Calculated properties

## CsCl-type CoSi, [001] axis strained uniaxially by -1.6%
rSCAN results
remark: doubtful: the average over energy may be far from the value at the Fermi level itself, and can even change the other way
electronic density of states near the Fermi level (within about 0.2 eV): 0.551 states/eV per atom

## Rb₂Ge₂Se₅ (P2₁/c)
PBEsol results
remark: without LO-TO splitting
top zone-centre optical mode: 320 cm^-1

## ordered Ba₀.₅Ca₀.₅Cu₂O₃ (P2₁/m)
SevenNet-l3i5 (machine-learned potential) results
bulk modulus B: 50 GPa

## ScMnC₂ (P4/nmm)
WC results
magnetization M: 0.27 μ_B/atom

## Ir₃B₂ (Imma)
r²SCAN results
maximum distance from Ir to its first-shell neighbors: 2.324 Å

## Y₃IrCuNiAl₃ (P6̄2m)
PET-OMat-S (machine-learned potential) results
volume: 19.1 Å³ per atom

## Cu₂Mo₂O₇ (P1̄)
SevenNet-0 (machine-learned potential) results
lowest zone-centre optic mode frequency (negative when imaginary): 43.34 cm^-1

## BaCu₂O₂ (I4₁/amd), [001] axis strained uniaxially by +3%
PBEsol results
strain energy per atom: 4.219 meV per atom
longitudinal stress in uniaxial tension (+) or compression (−): 2.856 GPa

## Mg₄IrPtIn₂ (P6̄m2)
HSE06 results
volume: 19.4 Å³ per atom

## ZnCN₂ (P6₃/mmc)
TASK results
theoretical VBM–CBM gap: 2.91 eV
experimental value: ZnCN2 (I-42d): band gap = 4.32 eV (indirect gap)

## CaCo₂Ga₂ (I4/mmm)
MS0 results
electronic density of states near the Fermi level (within about 0.2 eV): 0.426 states/eV per atom

## Ag₂TeCl₆ (R3̄), R3̄ ordering, 67% unlike pairs
HSE06+D3(BJ) results
theoretical VBM–CBM gap: 3.47 eV